DFT results

| Formula | Symmetry | Functional | Remark | Result | experiment |
|---|---|---|---|---|---|
| RbSn2Br5 | I4/mcm, tetragonal | B3LYP | - | cell volume per atom 38.6 Å3/atom | - |
| gray As | - | BEEF-vdW | it relaxed far from the starting structure | calculated bandgap 0.87 eV | As (Cmce): band gap 0.29 eV (quoted from a scanning tunnelling study) |